First-principles data

Calculations on CuInAu2Sn2 [R3m] with HSE06 yield a calculated energy band gap of 0.00 eV.
Calculations on ordered Sr0.25Ca0.75O [Pm-3m] with r2SCAN yield a crystal density of 3.834 g cm⁻³, an average nearest-neighbour interatomic distance of 2.451 Å, an a-axis lattice constant of 4.901 Å, an average distance from Sr to its 6 nearest neighbors of 2.451 Å and an average distance from Ca to its 6 nearest neighbors of 2.451 Å.
In experiments on unstrained Ta2O5 (phase not stated), the band gap is 3.9 eV. Calculations on Ta2O5 [Pmmn] (-0.8% biaxial strain in the (100) plane) with HSE06 (remark: doubtful: the cell's symmetry or starting geometry may have kept it from a lower structure) yield a calculated energy band gap of 3.63 eV.
In experiments on unstrained CeO2 (Fm-3m), the density is 7.2 g/cm³ (theoretical density). With r2SCAN, we obtain for ceria (cerium dioxide) (uniaxial strain ∥ [001]: +0.75%) a crystal density of 7.091 g cm⁻³, an average nearest-neighbour interatomic distance of 2.357 Å, a minimum distance from Ce to its nearest neighbors of 2.357 Å, a first-shell Ce bond distance (max.) of 2.357 Å and an average transverse strain of -0.167 %.
Calculations on WTlOI4 [C2/m] with rVV10 yield a bulk modulus of 30 GPa.
Calculations on YAu4Ag2 [I4/mmm] with WC yield a V/N of 19.0 Å3/atom.
With LAK, we obtain for Au2PdZn [P4/mmm] a calculated energy band gap of 0.00 eV.
Calculations on Sr4ZnCdP2As2 [Pm] with LDA (remark: doubtful: it includes the strain energy of another functional's geometry) yield an energy relative to the composition-weighted average of Sr2ZnPAs and Sr2CdPAs in their P21/m forms of 21.81 meV/atom.
Calculations on HfTiAg [P4/nmm] with HSE06 (remark: without LO-TO splitting) yield a highest optical phonon frequency at Γ of 306 cm-1.
With PBEsol, we obtain for MgB2GeO6 [R-3] a formation energy of -2.39 eV atom⁻¹.
Calculations on NiAuSn [I4/mmm] (uniaxial strain ∥ [100]: +1.5%) with r2SCAN yield a lowest q = 0 optical phonon frequency ν_opt (minus sign if imaginary) of 50.43 cm-1.
With r2SCAN, we obtain for Mo2Ti3Mn [R-3m] (at the lattice parameters of Ta2Ti3Mn) an electronic density of states near the Fermi level (within about 0.2 eV) of 0.960 states/eV per atom.
Experiment gives unstrained Ga2S3 (Cc) a band gap of 2.8 eV. Calculations on monoclinic gallium sesquisulfide (-1.2% equibiaxial strain in (001)) with AM05 yield a calculated energy band gap of 1.85 eV.
With HSE06, we obtain for beryllium phosphide [P63/mmc] a calculated energy band gap of 1.92 eV.
With optB86b-vdW, we obtain for BaSe3 [Cmcm] an energy relative to the P-421m phase of 96.83 meV/atom.
Calculations on Ru2Cu [I4/mmm] with HSE03+SOC yield an electronic density of states near the Fermi level (within about 0.2 eV) of 0.571 states/eV per atom and a mean Fermi speed of 5.911 10⁵ m/s.
Calculations on Li3Ag3In2Al4Se12 [I-4] with mBEEF (remark: doubtful: it includes the strain energy of another functional's geometry) yield an energy relative to the composition-weighted average of Ag3InAl2Se6 and Li3InAl2Se6 in their I-4 forms of -1.876 meV/atom.
Calculations on Nb4Co5Ir3 [P2/m] with PET-OMat-S (machine-learned potential) yield a maximum zone-centre phonon frequency ω_max of the modelled cell of 339.0 cm-1.
With r2SCAN, we obtain for MgZnO2 [P-3m1] an a-axis lattice constant of 2.996 Å, a unit cell dimension c of 14.69 Å, a crystal density of 5.310 g cm⁻³, an average nearest-neighbour interatomic distance of 2.113 Å, a minimum distance from O to its nearest neighbors of 2.094 Å and a first-shell O bond distance (max.) of 2.140 Å.
Calculations on NaAlSe2 [C2/c] with PET-OMat-S+D3(BJ) (machine-learned potential) (remark: doubtful: it relaxed to a cell whose proportions differ from the given one's by over 8%) yield a V/N of 23.1 Å3/atom.
When BaZrO3 (cubic perovskite, Pm-3m) is measured, the band gap is 5.3 eV. Calculations on BZO [Imma] with DD-RSH-CAM yield a calculated energy band gap of 5.78 eV.
Calculations on ordered Cd0.5Hg0.5S [P3m1] (+2.4% (0001) biaxial strain, out-of-plane dimension fixed) with LDA yield a ΔE vs. the undeformed cell of 11.80 meV/atom and an average in-plane normal stress (+ tensile, − compressive) of 3.289 GPa.
Calculations on HfCuSn [P63mc] (+1% uniaxial strain along [1-100]) with SCAN+rVV10 yield an electronic density of states near the Fermi level (within about 0.2 eV) of 0.347 states/eV per atom.
Calculations on MgTi2Cr [P4/mmm] (at the lattice parameters of MgTi2Mo) with HISS yield a calculated energy band gap of 0.00 eV.
Calculations on ordered Zr0.5Ti0.5Te3 [Pm] with rVV10 (remark: without LO-TO splitting) yield a highest optical phonon frequency at Γ of 234 cm-1.
Calculations on CdHgSe2 [Cm] with HSE06 yield a calculated energy band gap of 0.64 eV.
Calculations on Ba2CaAu [P4/mmm] with PBEsol yield a c13 of 13.68 GPa, a c33 of 25.11 GPa, a c44 of 10.85 GPa, a free-carrier plasma energy averaged over all directions of 2.971 eV, an ωp (basal plane) of 3.084 eV and an intraband plasma frequency ωp (E ∥ c) of 2.731 eV.
Calculations on Sc3VO4Cl4 [Fmm2] with BEEF-vdW yield a magnetic moment per atom of 0.17 μ_B/atom.
In experiments on unstrained TiRh (phase not stated), the band gap is 0 eV (a metal, no gap). Calculations on TiRh [Cmcm] (at the lattice parameters of VRh) with HSE06 yield a calculated energy band gap of 0.00 eV.
With PBEsol+D3(BJ), we obtain for MgCu2GeTe4 [I-42m] (+4.5% (001) biaxial strain, out-of-plane dimension fixed) a ΔE vs. the undeformed cell of 37.66 meV/atom and an average in-plane normal stress (+ tensile, − compressive) of 4.517 GPa.
Experimentally, CoPt (P4/mmm) has an ordered moment of 1.7 μB (for Co, on a powder). With BLYP, we obtain for L10 CoPt (+2.4% [110] uniaxial strain, lateral dimensions fixed) an electronic density of states near the Fermi level (within about 0.2 eV) of 1.175 states/eV per atom, a mean Fermi speed of 3.659 10⁵ m/s, a spin polarisation in the vicinity of the Fermi level of -67.32 % and a max. atomic spin moment ms of 1.979 μB.
With HSE03, we obtain for VPd3 [Fmmm] a magnetic moment per atom of 0.64 μ_B/atom.